DFT results

According to WC, the (010) surface of Cu2InAlO4 (C2/m) (7.7 Å film) has an E_vac − E_CBM of 4.50 eV.

At the DFT (PBEsol) level, the point defect Hg_Al (site 1 of 2) in triclinic Al2GaSc3N6 (P1, triclinic) (substitution level 1/4) shows a substitutional energy of 6.10 eV.

According to DFT (PBEsol), the (010) monoclinic nickel trialuminide surface (C2/m, monoclinic) (thickness t = 4.2 Å) has an electronic DOS in a window of about ±0.2 eV centered on the Fermi energy of 0.483 states/eV per atom.

At the PET-OMAD-S (machine-learned potential) level, rhombohedral TaYC2 (R-3m, rhombohedral) shows a Hill-averaged shear modulus GH of 162.8 GPa, a polycrystalline Young's modulus (Hill) of 391.6 GPa, an elastic modulus C11 of 434.1 GPa, an elastic modulus C12 of 117.5 GPa, an elastic modulus C13 of 114.0 GPa and an elastic modulus C33 of 418.0 GPa.

According to AM05, orthorhombic PdHfSi (Pnma, orthorhombic) (remark: doubtful: it includes the strain energy of another functional's geometry) has a formation energy per atom of -1.04 eV/atom.

According to DFT (PBEsol), the (100) tetragonal CrNbC surface (P4/nmm, tetragonal) (thickness t = 6.2 Å) has an electronic DOS in a window of about ±0.2 eV centered on the Fermi energy of 0.701 states/eV per atom, a spin polarisation near the Fermi level of 1.25 % and a maximum spin magnetic moment on a single atom of 0.900 μ_B.

According to DFT (PBE), Ru2RhCoAl4 (P4/mmm) has a formation energy per atom of -0.77 eV/atom.

At the PBE+D3(BJ) level, the (100) orthorhombic ordered Ge0.5Si0.5O2 surface (Pmn21, orthorhombic) (thickness t = 7.0 Å) (remark: doubtful: it includes the strain energy of another functional's geometry) shows a specific surface energy of 2.59 J m⁻².

According to PBEsol+D3(BJ), berndtite (tin(IV) sulfide) (P-3m1, trigonal) has a directionally averaged hole effective mass (harmonic mean) of 0.593 m0.

At the rSCAN level, a 2D slab of indium(I) chloride shows an E_vac − E_CBM of 2.49 eV.

According to r²SCANh, 4H-strontium manganite (P63/mmc, hexagonal) (remark: not the ground state) has a theoretical electronic band gap of 2.09 eV. As measured, SrMnO3 (4H hexagonal perovskite, P63/mmc) has a band gap of 2.5 eV (film, UV-Vis transmission).

According to DFT (PBE), the (11-20) PbSb2O6-type strontium metaantimonate surface (thickness t = 5.4 Å) has a specific surface energy of 0.93 J m⁻².

At the PET-OMat-S (machine-learned potential) level, hexagonal ordered W0.25Mo0.75N (P-6m2, hexagonal) shows a bulk modulus B of 354 GPa.

At the DFT (PBEsol) level, the point defect Pb_Mg in tetragonal AlLa6Mg (P4/mmm, tetragonal) (substitution level 1/4) shows an electronic DOS in a window of about ±0.4 eV centered on the Fermi energy of 1.250 states/eV per atom.

According to PET-OMat-S (machine-learned potential), the (110) cubic GaRhLi2 surface (F-43m, cubic) (thickness t = 4.2 Å) has a specific surface energy of 0.84 J m⁻².

At the r²SCAN+D3(BJ) level, the point defect V_Se (q = 0) (site 1 of 3) in nevskite (bismuth monoselenide) (P-3m1, trigonal) (Se-rich case, periodic cell with 36 atoms) shows a defect formation energy of 2.05 eV.